Simulation summary

| formula | space group | case | theory | remark | result | observed |
|---|---|---|---|---|---|---|
| Bi3SbSeTe5 | #8 | nanosheet, thickness of 2 layers | HSEsol | - | calculated lowest direct band-gap energy E_dir 0.855 eV | - |
| rock-salt MgO | - | - | DFT-PBEsol | - | modulus of rigidity (Hill average) 126.7 GPa; E_Hill 296.2 GPa; elastic modulus C11 294.1 GPa; elastic modulus C12 76.49 GPa; elastic modulus C44 140.3 GPa; Poisson's ratio (Voigt–Reuss–Hill average) 0.169 | shear modulus 129.4 GPa (periclase, 298 K, Voigt-Reuss-Hill average), Young's modulus 310 GPa (at room temperature, on a single crystal), C11 286 GPa (single crystal, 298 K, adiabatic), C12 95.6 GPa (periclase), C44 157.1 GPa (cubic, single crystal), Poisson's ratio 0.18 (rock salt, 293 K) |
| Mg2PBr | R3m | (11-20) surface, 8.5 Å film | HSE06@PBE | - | valence band maximum below the vacuum level 5.74 eV | - |
| Li2CaSiO4 (100) surface | #121 | film 12.6 angstroms in thickness | BLYP+D3(BJ) | - | valence band maximum below the vacuum level 6.63 eV | - |
| CoPtSi4 (11-20) surface | #166 | film 5.8 angstroms in thickness | DFT-PBE | doubtful: it includes the strain energy of another functional's geometry | E_surf 1.40 J/m2 | - |
| GeSb2Te4 | #160 | - | DFT-r2SCAN | doubtful: it includes the strain energy of another functional's geometry | enthalpy of formation -0.09 eV/atom | GeSb2Te4 (phase not stated): formation enthalpy -92 kJ/mol |
| Th2CeO6 (001) surface | #71 | film 17.5 angstroms in thickness | r2SCAN+D4 | - | valence band maximum below the vacuum level 4.63 eV | - |
| Ga2AlAs3 (010) surface | #44 | film 12.2 angstroms in thickness | PET-OMat-S (machine-learned potential) | - | E_surf 0.56 J/m2 | - |
| Hf2NbN3 (001) surface | #63 | film 6.7 angstroms in thickness | DFT-PBEsol | - | average distance from each atom to its closest neighbor 2.147 Å; film thickness measured between the outermost atomic centers 4.673 Å; minimum distance between any two atoms 2.003 Å | - |
| LiAg | I41/amd | - | WC | - | calculated bandgap energy 0.00 eV | - |
| Mg2AgZn (110) surface | #225 | film 7.0 angstroms in thickness | DFT-PBE | - | electronic density of states near the Fermi level (within about 0.2 eV) 0.407 states/eV per atom | - |
| HfZr3C2N2 | #8 | - | DFT-PBE | - | enthalpy of formation -1.40 eV/atom | - |
| Si4Ge3Sn | #156 | Sb_Sn, 1 in every 4 substituted | DFT-PBEsol | - | substitution energy E_sub 0.37 eV | - |
| rock-salt ZrN | #225 | Hf_Zr, 1 in every 16 substituted | MACE-MPA-0 (machine-learned potential) | - | substitution energy E_sub -0.19 eV | - |
| Al6PAs5 | Pm | - | DFT-r2SCAN | - | m_e* 0.31 mₑ | - |
| SnSi2Ge3 (100) surface | #31 | 8.1 Å slab, dangling bonds saturated with H | DFT-HSE06 | - | calculated lowest direct band-gap energy E_dir 1.841 eV | - |